trigonal Te (P3_121) / GGA-PBE / calculated band gap: 0.18 eV; vs measured: band gap = 0.33 eV (298 K)
orthorhombic Al5Ag2Ni (Pmm2) / MACE-MPA-0 (machine-learned potential) / lowest optical phonon at the zone centre (negative if imaginary): 53.90 cm⁻¹
(010)-oriented orthorhombic Ge2N2O surface (Cmc2_1), film 11.7 angstroms in thickness / PBE+D3 / calculated smallest direct gap: 1.732 eV
CuAu-ordered GaAlN2 / GGA-PBE / static permittivity: 9.6
MnSnH3 (Cmcm), sheet, 1 layer / PBE+D3(BJ) / energy of formation: 0.22 eV/atom
W3MoSi8 (Cmmm), (010) surface, 11.8 Å film / r²SCAN / work function: 4.57 eV
tetragonal Hf2SiAs3 (P-4m2), Pb incorporated on the As sublattice (8-fold site), 1 out of 12 / GGA-PBEsol / substitution energy: 2.28 eV
(001)-oriented NaCl-type YSb surface, film 9.2 angstroms in thickness / GGA-PBE (remark: doubtful: it includes the strain energy of another functional's geometry) / surface energy: 0.57 J/m2
α-Mg3Sb2, neutral F at an interstitial site, 30 atoms per supercell / AM05 (remark: doubtful) / net spin moment of the cell: 0.435 μB / largest spin moment on one atom: 0.083 μB
zircon-type ScAsO4 (I4_1/amd) / SevenNet-l3i5 (machine-learned potential) / volume: 12.0 Å³/atom
monoclinic Ge3STe2 (Cm) / HSE06@PBE / calculated widest gap near the Fermi level: 0.744 eV / calculated gap between filled and empty levels: 0.744 eV
tetragonal CdS (I-4m2), Cl incorporated on the S sublattice, biaxial ε∥ = -0.5% on (001), doping level 1/16 / PBE+D3 (remark: doubtful: it includes the strain energy of another functional's geometry) / substitution energy: 0.52 eV
(001)-oriented rock-salt AlAs surface, film 13.1 angstroms in thickness / GGA-PBEsol / work function: 4.76 eV
(11-20)-oriented rhombohedral Ga5PAs4 surface (R3m), film 6.0 angstroms in thickness / GGA-PBE / ionization energy: 5.08 eV
Ga3Al3P5As (P1), Zn substituting for Al (next to 2 As and 2 P), 1 in 6 / MACE-MPA-0 (machine-learned potential) / substitution energy: 0.78 eV
α-cristobalite SiO2 (P43212), (001) surface, 8.6 Å film / HSE06@PBE / calculated band gap: 5.66 eV; vs measured: SiO2 (P3221): optical gap = 8.5 eV (the onset of absorption, not the exciton's peak, at 80 K, by optical absorption, on a single crystal)
rhombohedral SnSi4C5 (R3m) / GGA-PBEsol / calculated widest gap near the Fermi level: 0.946 eV / calculated gap between filled and empty levels: 0.946 eV
monoclinic Pd4Si3Ge (Pm) / AM05 / density of states within about 0.4 eV of the Fermi level: 0.264 states/eV per atom
trigonal MoSeTe (P-3m1), freestanding sheet, number of layers: 4 / HSE06@PBE / electron affinity: 3.40 eV
FeTaSe4 (Cm), sheet, 4 layers / r2SCAN+rVV10 (remark: doubtful) / work function: 5.05 eV
monoclinic PdPtSi (C2/m), In incorporated on the Pd sublattice, 1 out of 8 / LAK (remark: doubtful: it includes the strain energy of another functional's geometry) / substitution energy: 2.01 eV
(11-20)-oriented rhombohedral Zn2PI surface (R3m), film 8.1 angstroms in thickness / HSE06@PBE / calculated smallest direct gap: 2.856 eV
monoclinic SnTiS2Se2 (P2/m) / r2SCAN+rVV10 / density of states within about 0.2 eV of the Fermi level: 0.192 states/eV per atom
CrMoCN (P3m1), (11-20) surface, 7.0 Å film / GGA-PBE (remark: doubtful) / surface energy: 2.40 J/m2
Pt3SnS2Se6, freestanding sheet / r²SCAN (remark: doubtful) / ionization energy: 6.05 eV
NbMoS4 (P-6m2), neutral S-on-Nb antisite, 24-atom cell / GGA-PBE / density of states within about 0.4 eV of the Fermi level: 0.205 states/eV per atom
(11-20)-oriented WC-type WN surface, film 5.7 angstroms in thickness / GGA-PBE / surface energy: 1.66 J/m2
CaBi2 (Cmcm), (001) surface, 9.0 Å film / GGA-PBEsol / work function: 3.61 eV
(101)-oriented L10 AgAu surface, film 9.6 angstroms in thickness / GGA-PBE / mean distance to the nearest neighbour: 2.915 Å / distance between the film's outermost nuclei: 7.232 Å / shortest distance between two atoms: 2.912 Å
(001)-oriented MnP-type PdSi surface (Pnma), film 12.2 angstroms in thickness / GGA-PBEsol / mean distance to the nearest neighbour: 2.418 Å / distance between the film's outermost nuclei: 10.96 Å / shortest distance between two atoms: 2.404 Å
orthorhombic WNbSi4 (Cmmm), neutral antisite Nb on the W sublattice, 36-atom cell, μi = μi(pure element) / MACE-MPA-0 (machine-learned potential) / defect formation energy: -0.40 eV
(11-20)-oriented trigonal NiMnSeTe surface (P3m1), film 7.8 angstroms in thickness / r²SCAN (remark: doubtful: it includes the strain energy of another functional's geometry) / surface energy: 0.37 J/m2